Simulation summary

compound & space group & system & theory & result & experimental value \\
\hline
Ni2AgSn & Fm-3m, #225 & -1.5% uniaxial strain along [111] & GGA-PBEsol & lattice constant a 6.075 Å; density 10.20 g/cm³; mean distance to the nearest neighbour 2.593 Å; shortest distance from Sn to its first shell of neighbours 2.589 Å; longest distance from Sn to its first shell of neighbours 2.644 Å; mean transverse strain 0.420 % & - \\
InAlO3 & R-3c, #167 & - & GGA-PBE & volume 10.3 Å³ per atom & - \\
CuMgS2 & P-6m2, #187 & - & PBE+D3(BJ) & formation energy -0.62 eV per atom & - \\
WMoS2Se2 & P3m1, #156 & -1.5% biaxial strain in the (0001) plane & PBE+D3(BJ) & strain normal to the (0001) plane 0.544 % & - \\
bcc Fe & Im-3m & - & r²SCAN & elastic constant C12 159.3 GPa; elastic constant C44 98.15 GPa; largest spin moment on one atom 2.710 μB; Poisson's ratio (Hill average) 0.341; longitudinal speed of sound in a polycrystal 5.832 km/s; transverse speed of sound in a polycrystal 2.863 km/s & C12 = 136 GPa (single crystal, 300 K), C44 = 117.83 GPa (α, single crystal, 300 K, adiabatic), ordered moment = 2.2 μB (for Fe, polarized neutron diffraction), Poisson's ratio = 0.293 (293 K, soft), longitudinal speed of sound = 5.92 km/s (acoustic wave velocities), transverse speed of sound = 3.2 km/s \\
tetrataenite (NiFe) & - & at 5 GPa & PET-OMat-S (machine-learned potential) & volume 10.9 Å³ per atom & NiFe (P4/mmm) at ambient pressure: volume = 11.49 Å³/atom (diffraction) \\
MoReS3Se & P3m1 & -1.5% biaxial strain in the (0001) plane & PBE+D3(BJ) & density of states within about 0.2 eV of the Fermi level 0.334 states/eV per atom; energy relative to the unstrained cell 4.706 meV/atom; mean in-plane stress, positive in tension -3.049 GPa & - \\
Ti2SeS & Imm2, #44 & -0.75% biaxial strain in the (100) plane & PET-OMAD-S (machine-learned potential) & energy relative to the unstrained cell 1.613 meV/atom; mean in-plane stress, positive in tension -2.221 GPa & - \\